Simulation summary

crystal & symmetry & theory & mean atomic volume [Å³/atom] & observed \\
\hline
Ga3Al2InN6 & P31m & PBE+D3(BJ) & 12 & - \\
YScAl4N6 & Cm & GGA-PBE & 10 & - \\
Mg2CrMoO8 & Amm2 & SevenNet-l3i5 (machine-learned potential) & 13 & - \\
luzonite-type InGa3P4 & P-43m & GFN1-xTB (tight binding) & 23 & - \\
rock-salt nickel oxide & - & SevenNet-0 (machine-learned potential) & 9 & volume = 9.11 Å³/atom (diffraction) \\
Fe3CoPdNi & Amm2 & GGA-PBEsol & 12 & - \\
ordered Sn0.25Si0.75 & Cmcm & GGA-PBEsol & 23 & - \\
Ta2VNbO10 & Amm2 & GGA-PBE & 17 & - \\
RuCuAl4 & R-3m & GGA-PBE & 17 & - \\
GeCSi2O8 & C2 & r²SCAN & 12 & - \\
VHf2NbO8 & I-4 & GGA-PBEsol & 11 & - \\
ordered CuInS0.5TeSe0.5 & P1 & PET-MAD-S 1.6 (machine-learned potential) & 26 & - \\